WC run on Mg2SnHg3Se3Te3 in Cm, on the lattice of Mg2ZnHg3Se3Te3 finished: calculated VBM–CBM gap = 0.79 eV
PBEsol run on Hf3TaC4 in Cmmm finished: calculated VBM–CBM gap = 0.00 eV
HSE03 run on Pd3AuW2 in Pmm2, no. 25 finished: calculated VBM–CBM gap = 0.00 eV
HSE06 run on MoZr2HfN4 in P3m1, no. 156 finished: calculated VBM–CBM gap = 0.00 eV
PBEsol run on GaIn2Y2N5 in R-3m, no. 166 finished: calculated VBM–CBM gap = 1.23 eV
optB86b-vdW run on Ir6Y2B in Fm-3m, no. 225 finished: calculated VBM–CBM gap = 0.00 eV
BEEF-vdW run on Hf2CdMgO6 in Amm2, no. 38 finished: calculated VBM–CBM gap = 3.14 eV
HSE06 run on AlGa3P2Sb2 in P3m1, no. 156, same cell size and shape as Ga3AlAs2Sb2 finished: calculated VBM–CBM gap = 0.00 eV
HSE06 run on hcp Pd finished: calculated VBM–CBM gap = 0.00 eV; vs experiment: Pd (phase not stated): band gap = 0 eV (a metal, no gap)
WC run on AlGaF6 in R-3 finished: calculated VBM–CBM gap = 6.01 eV
HSEsol+SOC run on InAu2Sb in Pm, +0.75% uniaxial strain along [010] (remark: doubtful: it relaxed to a cell whose proportions differ from the given one's by over 8%) finished: calculated VBM–CBM gap = 0.00 eV
HISS run on VNi in Cmmm, on the lattice of VRh finished: calculated VBM–CBM gap = 0.00 eV
HSE06 run on HfWS3Se in P3m1, no. 156 finished: calculated VBM–CBM gap = 0.00 eV
PBEsol run on hexagonal diamond Si in P63/mmc, -1.5% biaxial strain in the (0001) plane finished: calculated VBM–CBM gap = 0.29 eV; vs experiment: unstrained Si (4-layer polytype, P63/mmc): band gap = 1.2 eV (optical transmission)
HSE06 run on Mg3Zn2Se2Te3 in Imm2, on the lattice of Cd3Zn2Se2Te3 finished: calculated VBM–CBM gap = 2.42 eV
MN15 run on Mg2SSe in P3m1 finished: calculated VBM–CBM gap = 5.06 eV
HSE06 run on CuRu2NbTa2 in P4mm, no. 99 finished: calculated VBM–CBM gap = 0.00 eV
r2SCAN run on MoS3 in P6_3, no. 173 finished: calculated VBM–CBM gap = 0.57 eV
LDA+SOC run on BiMgCaH in P4/nmm, no. 129 finished: calculated VBM–CBM gap = 0.00 eV
r2SCAN+D3(BJ)-ATM run on rutile SnO2 in P42/mnm finished: calculated VBM–CBM gap = 1.82 eV; vs experiment: band gap = 3.5 eV (approximate)
LAK run on Al2IrRu2Ti in Cmmm, no. 65 finished: calculated VBM–CBM gap = 0.00 eV
PBEsol run on Ga2NAs in P3m1, no. 156, +0.5% equibiaxial strain in (0001) finished: calculated VBM–CBM gap = 0.00 eV
HSE06 run on Cr2FeS4 in C2/m, no. 12, under 6 GPa pressure finished: calculated VBM–CBM gap = 0.00 eV
HSE06 run on InScS2 in P6_3/mmc, no. 194 finished: calculated VBM–CBM gap = 0.94 eV